Calculated properties

Formula, Symmetry, Case, Method, Atomic volume [A^3/atom], observed
Ag6TeSe5, P3m1, under uniaxial strain of +0.75% in the [0001] direction, PET-OMat-S (machine-learned potential), 27.0, -
ordered NbS1.5Se0.25Te0.25, P3m1, -, GFN1-xTB (tight binding), 16.1, -
rutile-type ruthenia, -, under uniaxial strain of +1% in the [001] direction, DFT-PBEsol, 10.3, unstrained RuO2 (P42/mnm): volume 10.45 Å³/atom (diffraction)
CuCd2GaS4, I-42m, -, PET-MAD-S 1.6 (machine-learned potential), 21.8, -